Q: What does r²SCAN give for ScTa3Fe7Ni (P3m1)?
A: The largest atomic magnetic moment is 2.61 Bohr magnetons, the magnetisation μ$_{0M}$ is 1.05 T, the abs((N_↑ − N_↓)/(N_↑ + N_↓)) at E$_F$ is 4 % and the energy gain of the FM state over the most stable alternative spin configuration is 8 meV per magnetic atom.

Task: estimate the r²SCAN+U result for V$_2$ZrO$_6$ (Cm, no. 8).
Answer: largest atomic magnetic moment 0.76 Bohr magnetons, magnetisation μ$_{0M}$ 0.00 T and energy gain of the FM state over the most stable alternative spin configuration -5 meV per magnetic atom

Task: estimate the r²SCAN+U result for VCu$_3$O$_3$ (P2$_1$, no. 4).
Answer: largest atomic magnetic moment 0.15 Bohr magnetons, magnetisation μ$_{0M}$ 0.02 T, abs((N_↑ − N_↓)/(N_↑ + N_↓)) at E$_F$ 44 % and energy gain of the FM state over the most stable alternative spin configuration 6 meV per magnetic atom

Task: estimate the r²SCAN result for Cr$_3$TbCa$_2$Te$_4$ (P4mm, no. 99) (remark: 4f moments left out; the magnetic order is undecided).
Answer: largest atomic magnetic moment 4.11 Bohr magnetons, magnetisation μ$_{0M}$ 0.22 T, abs((N_↑ − N_↓)/(N_↑ + N_↓)) at E$_F$ 29 % and energy gain of the FM state over the most stable alternative spin configuration -309 meV per magnetic atom

Q: What does r²SCAN give for Hf2VAu (R-3m) (remark: the magnetic order is undecided)?
A: The largest atomic magnetic moment is 1.90 Bohr magnetons, the magnetisation μ$_{0M}$ is 0.12 T and the abs((N_↑ − N_↓)/(N_↑ + N_↓)) at E$_F$ is 8 %.

Task: estimate the r²SCAN+U result for MnLa$_2$BaO$_6$ (F-43m, no. 216).
Answer: largest atomic magnetic moment 2.60 Bohr magnetons, magnetisation μ$_{0M}$ 0.00 T and energy gain of the FM state over the most stable alternative spin configuration -7 meV per magnetic atom

Task: estimate the HSE06+D3 result for AlTiSe3 (Cmc21) (remark: the magnetic order is undecided).
Answer: largest atomic magnetic moment 0.84 Bohr magnetons, magnetisation μ$_{0M}$ 0.10 T and energy gain of the FM state over the most stable alternative spin configuration -1 meV per magnetic atom

Q: What does r²SCAN give for CuFePtCr2Te4 (P3m1) (remark: the magnetic order is undecided)?
A: The largest atomic magnetic moment is 3.34 Bohr magnetons, the magnetisation μ$_{0M}$ is 0.18 T and the abs((N_↑ − N_↓)/(N_↑ + N_↓)) at E$_F$ is 25 %.

Task: estimate the r²SCAN result for GaFe$_3$Sc$_3$Ge$_2$ (P-62m, no. 189) (remark: the magnetic order is undecided).
Answer: largest atomic magnetic moment 2.84 Bohr magnetons, magnetisation μ$_{0M}$ 0.00 T, abs((N_↑ − N_↓)/(N_↑ + N_↓)) at E$_F$ 0.00 % and energy gain of the FM state over the most stable alternative spin configuration -3 meV per magnetic atom

Task: estimate the r²SCAN result for V4ZnSi3 (P-6c2).
Answer: largest atomic magnetic moment 1.05 Bohr magnetons, magnetisation μ$_{0M}$ 0.37 T, abs((N_↑ − N_↓)/(N_↑ + N_↓)) at E$_F$ 12 % and energy gain of the FM state over the most stable alternative spin configuration 4 meV per magnetic atom

Task: estimate the r²SCAN result for Pd$_2$FeSb$_2$ (P-6m2, no. 187).
Answer: largest atomic magnetic moment 2.64 Bohr magnetons, magnetisation μ$_{0M}$ 0.00 T, abs((N_↑ − N_↓)/(N_↑ + N_↓)) at E$_F$ 0.00 % and energy gain of the FM state over the most stable alternative spin configuration -33 meV per magnetic atom

Task: estimate the r²SCAN result for Eu3Hf3Sb4 (P-31m) (remark: the magnetic order is undecided).
Answer: largest atomic magnetic moment 6.86 Bohr magnetons, magnetisation μ$_{0M}$ 0.26 T, abs((N_↑ − N_↓)/(N_↑ + N_↓)) at E$_F$ 30 % and energy gain of the FM state over the most stable alternative spin configuration -1 meV per magnetic atom

Task: estimate the r²SCAN+U result for CuMgO2 (I41/amd).
Answer: largest atomic magnetic moment 0.69 Bohr magnetons, magnetisation μ$_{0M}$ 0.00 T and energy gain of the FM state over the most stable alternative spin configuration -4 meV per magnetic atom

Task: estimate the r²SCAN+rVV10 result for V$_3$Ti$_2$P$_5$ (Pmma, no. 51).
Answer: largest atomic magnetic moment 1.25 Bohr magnetons, magnetisation μ$_{0M}$ 0.00 T and abs((N_↑ − N_↓)/(N_↑ + N_↓)) at E$_F$ 0.00 %

Q: What does r²SCAN+rVV10 give for TiPdS$_2$ (P4/mmm, no. 123) (remark: the magnetic order is undecided)?
A: The largest atomic magnetic moment is 0.39 Bohr magnetons, the magnetisation μ$_{0M}$ is 0.09 T, the abs((N_↑ − N_↓)/(N_↑ + N_↓)) at E$_F$ is 33 % and the energy gain of the FM state over the most stable alternative spin configuration is 3 meV per magnetic atom.

Task: estimate the r²SCAN result for Co$_2$MnO$_6$H (Pnma, no. 62).
Answer: largest atomic magnetic moment 2.43 Bohr magnetons, magnetisation μ$_{0M}$ 0.30 T and energy gain of the FM state over the most stable alternative spin configuration -4 meV per magnetic atom

Task: estimate the HSE result for CoNi$_4$GeO$_8$ (F-43m, no. 216).
Answer: largest atomic magnetic moment 3.03 Bohr magnetons and magnetisation μ$_{0M}$ 0.25 T

Task: estimate the r²SCAN+rVV10 result for CrBi$_2$SbS$_6$ (P2$_1$/m, no. 11) (remark: the magnetic order is undecided).
Answer: largest atomic magnetic moment 2.79 Bohr magnetons, magnetisation μ$_{0M}$ 0.15 T and energy gain of the FM state over the most stable alternative spin configuration 0.0 meV per magnetic atom

Task: estimate the r²SCAN result for Ga$_3$Mn$_2$ (I4/mmm, no. 139).
Answer: largest atomic magnetic moment 3.29 Bohr magnetons, magnetisation μ$_{0M}$ 0.00 T, abs((N_↑ − N_↓)/(N_↑ + N_↓)) at E$_F$ 0.00 % and energy gain of the FM state over the most stable alternative spin configuration -35 meV per magnetic atom

Q: What does r²SCAN give for MnTi$_{15}$C$_{10}$ (R3m, no. 160)?
A: The largest atomic magnetic moment is 2.91 Bohr magnetons, the magnetisation μ$_{0M}$ is 0.00 T, the abs((N_↑ − N_↓)/(N_↑ + N_↓)) at E$_F$ is 0.00 % and the energy gain of the FM state over the most stable alternative spin configuration is -7 meV per magnetic atom.

Task: estimate the r²SCAN result for Sn$_7$InPd$_8$VHf$_7$ (F-43m, no. 216).
Answer: largest atomic magnetic moment 1.72 Bohr magnetons, magnetisation μ$_{0M}$ 0.00 T and energy gain of the FM state over the most stable alternative spin configuration -47 meV per magnetic atom

In the lab, Mn3Ba2Sb2O2 (I4/mmm) shows an ordered moment of 3.62 μB (for Mn, the larger of the two Mn sites' moments, at 6 K, by neutron diffraction, on a single crystal).
Task: estimate the r²SCAN result for Mn$_3$Ba$_2$Sb$_2$O$_2$ (I4/mmm, no. 139).
Answer: largest atomic magnetic moment 4.11 Bohr magnetons, magnetisation μ$_{0M}$ 0.00 T, abs((N_↑ − N_↓)/(N_↑ + N_↓)) at E$_F$ 0.00 % and energy gain of the FM state over the most stable alternative spin configuration -238 meV per magnetic atom

Q: What does r²SCAN+U give for Fe$_3$NaO$_5$ (Pnnm, no. 58)?
A: The largest atomic magnetic moment is 3.94 Bohr magnetons, the magnetisation μ$_{0M}$ is 0.00 T and the energy gain of the FM state over the most stable alternative spin configuration is -188 meV per magnetic atom.

Q: What does HSE give for Al$_2$MnLa$_2$SrO$_9$ (I4/mmm, no. 139)?
A: The largest atomic magnetic moment is 2.51 Bohr magnetons and the energy gain of the FM state over the most stable alternative spin configuration is -54 meV per magnetic atom.

Q: What does r²SCAN+rVV10 give for CoAl2Se4 (P-42m)?
A: The largest atomic magnetic moment is 2.21 Bohr magnetons, the magnetisation μ$_{0M}$ is 0.00 T and the energy gain of the FM state over the most stable alternative spin configuration is -21 meV per magnetic atom.

Q: What does r²SCAN give for Mn2TiTe4 (Cmmm)?
A: The largest atomic magnetic moment is 4.38 Bohr magnetons, the magnetisation μ$_{0M}$ is 0.00 T, the abs((N_↑ − N_↓)/(N_↑ + N_↓)) at E$_F$ is 0.00 % and the energy gain of the FM state over the most stable alternative spin configuration is -9 meV per magnetic atom.

Q: What does r²SCAN give for Ga$_2$MnSi$_3$ (Pmm2, no. 25)?
A: The largest atomic magnetic moment is 3.62 Bohr magnetons, the magnetisation μ$_{0M}$ is 0.03 T, the abs((N_↑ − N_↓)/(N_↑ + N_↓)) at E$_F$ is 3 % and the energy gain of the FM state over the most stable alternative spin configuration is -17 meV per magnetic atom.

Q: What does r²SCAN+U give for MoFe$_3$O$_6$ (P-1, no. 2)?
A: The largest atomic magnetic moment is 3.89 Bohr magnetons, the magnetisation μ$_{0M}$ is 0.22 T and the energy gain of the FM state over the most stable alternative spin configuration is -252 meV per magnetic atom.

Q: What does r²SCAN give for NiMn$_3$TiZr (R3m, no. 160)?
A: The largest atomic magnetic moment is 3.21 Bohr magnetons, the magnetisation μ$_{0M}$ is 0.91 T and the abs((N_↑ − N_↓)/(N_↑ + N_↓)) at E$_F$ is 21 %.

Task: estimate the r²SCAN result for Cr$_2$C$_3$N$_6$ (R-3c, no. 167).
Answer: largest atomic magnetic moment 2.48 Bohr magnetons, magnetisation μ$_{0M}$ 0.57 T and energy gain of the FM state over the most stable alternative spin configuration 22 meV per magnetic atom

Task: estimate the r²SCAN+U result for MoCoNi$_2$O$_6$ (C2/m, no. 12).
Answer: largest atomic magnetic moment 2.50 Bohr magnetons, magnetisation μ$_{0M}$ 0.00 T and energy gain of the FM state over the most stable alternative spin configuration -80 meV per magnetic atom

Task: estimate the r²SCAN result for LaCoGe (I41md).
Answer: largest atomic magnetic moment 1.58 Bohr magnetons, magnetisation μ$_{0M}$ 0.00 T, abs((N_↑ − N_↓)/(N_↑ + N_↓)) at E$_F$ 0.00 % and energy gain of the FM state over the most stable alternative spin configuration -57 meV per magnetic atom